Simulation summary

Task: estimate the PBEsol result for K2CuIrH6 (space group P-3m1).
Answer: electron effective mass 0.71 electron masses

Task: estimate the PBEsol result for GaBiSe2 (space group No. 12).
Answer: highest zone-centre vibration of the computed cell 134.7 cm⁻¹

Q: What does PBEsol give for Ga4AlSb5 (space group No. 44)?
A: The transverse speed of sound in a polycrystal is 2.416 km/s and the elastic Debye temperature is 261.0 K.

Q: What does PBEsol+D3(BJ) give for In6TeS5 (space group No. 8)?
A: The electron effective mass is 0.11 electron masses.

Q: What does MS-B86bl give for NbS (space group P-6m2) (-2% biaxial strain in the (10-10) plane)?
A: The density of states within about 0.2 eV of the Fermi level is 0.580 states/eV per atom, the mean Fermi velocity is 5.981 10⁵ m/s, the energy relative to the unstrained cell is 14.47 meV/atom and the mean in-plane stress, positive in tension is -7.449 GPa.

Q: What does r²SCAN+rVV10 give for 3R-WS2 (space group R3m)?
A: The volume is 18 Å³ per atom.
Experimentally, it has a volume of 17.74 Å³/atom (diffraction).

Task: estimate the r²SCAN result for PtCuS2 (space group Pmna).
Answer: volume 18 Å³ per atom

Task: estimate the rigid-ion Morse (force field) result for 2H delafossite CuAlO2 (ε_biax = -1.2% in the (11-20) plane).
Answer: energy relative to the unstrained cell 5.023 meV/atom and mean in-plane stress, positive in tension -7.028 GPa

Q: What does PET-OMAD-S (machine-learned potential) give for Sr2LuWO6 (space group No. 12) (remark: without LO-TO splitting)?
A: The highest zone-center phonon is 758 cm⁻¹.

Q: What does AM05 give for In2B3P2Sb3 (space group No. 44)?
A: The formation energy is 0.3 eV per atom.

Task: estimate the PBEsol+DMFT result for MgCoGa (space group I4mm).
Answer: largest lasting moment of a d shell in the paramagnet 0.364 μB, largest instantaneous moment of a d shell 1.365 μB and mass enhancement of the quasiparticles 1.702

Task: estimate the PBEsol result for TiP-type ZrP.
Answer: phonon-limited resistivity at 300 K 24 μΩ cm

Q: What does PET-MAD-S 1.6 (machine-learned potential) give for CaCd2ZnSe4 (space group No. 160) (pressurized to 2 GPa)?
A: The volume is 28 Å³ per atom.

Q: What does optB88-vdW give for Sc2PC (space group No. 166)?
A: The computed band gap is 0.0 eV.

Q: What does PET-OMAD-S (machine-learned potential) give for Ca2HgNBi (space group No. 123)?
A: The formation energy is -0.6 eV per atom.

Task: estimate the DD-r²SCANH result for SnGeO4 (space group I-4m2).
Answer: computed smallest direct gap 5.119 eV

Q: What does HSE06 give for Ge2BiAsTe5 (space group No. 8)?
A: The formation energy is 0.0 eV per atom.

Task: estimate the HSE06+D3 result for MgSc2Se4 (space group No. 166).
Answer: density 3.679 g/cm³, mean distance to the nearest neighbour 2.541 Å, lattice constant a 4.139 Å, lattice constant c 39.26 Å and mean distance from the Sc site to its 4 nearest neighbours 2.564 Å

Q: What does LDA give for Mo2BP (space group No. 194) (in the Ta2BP lattice)?
A: The density of states within about 0.2 eV of the Fermi level is 0.674 states/eV per atom.

Task: estimate the LDA result for NaYSSe (space group No. 160).
Answer: formation energy -2.0 eV per atom

Q: What does PET-MAD-S 1.6 (machine-learned potential) give for BaCaCu2P2 (space group No. 164)?
A: The bulk modulus is 68 GPa.

Q: What does PET-OMat-S (machine-learned potential) give for AgSn2P3 (space group No. 9)?
A: The lowest optical phonon at the zone centre (negative if imaginary) is 34.85 cm⁻¹.

Task: estimate the PBEsol result for Hf4NiAl (space group No. 97).
Answer: elastic constant C33 164.3 GPa, elastic constant C44 18.79 GPa, Poisson's ratio (Hill average) 0.413, longitudinal speed of sound in a polycrystal 3.642 km/s, transverse speed of sound in a polycrystal 1.403 km/s and elastic Debye temperature 179.4 K

Q: What does r²SCAN+rVV10 give for BaSrW2O8 (space group No. 82)?
A: The computed band gap is 5.0 eV.

Q: What does r²SCAN give for Cs2OsO2F4 (space group No. 12)?
A: The computed band gap is 1.6 eV.

Q: What does PBEsol give for Y2Si2CN6 (space group No. 71)?
A: The highest zone-centre vibration of the computed cell is 2072 cm⁻¹.

Task: estimate the PET-OMat-S (machine-learned potential) result for Ti3GaB (space group No. 221) (remark: without LO-TO splitting).
Answer: highest zone-center phonon 720 cm⁻¹

Q: What does LDA give for CsCaScF6 (space group No. 174) (remark: doubtful)?
A: The hole mass (harmonic mean over directions) is 9.033 m_e.

Task: estimate the LDA result for SrMg2N2 (space group No. 164).
Answer: computed smallest direct gap 2.064 eV

Task: estimate the r²SCAN+rVV10 result for GeSb2Te4 (space group R3m).
Answer: lattice constant a 4.222 Å, lattice constant c 42.87 Å, density 6.223 g/cm³, mean distance to the nearest neighbour 2.962 Å, shortest distance from Sb to its first shell of neighbours 2.982 Å and longest distance from Sb to its first shell of neighbours 3.173 Å
In experiments on GeSb2Te4 (stable, layered, R-3m), the density is 6.467 g/cm³ (calculated from lattice parameters).

Q: What does r²SCAN give for CoVO3 (space group No. 63)?
A: The lowest optical phonon at the zone centre (negative if imaginary) is 72.57 cm⁻¹.

Q: What does PBEsol give for LaCuAl (space group No. 189)?
A: The formation energy is -0.4 eV per atom.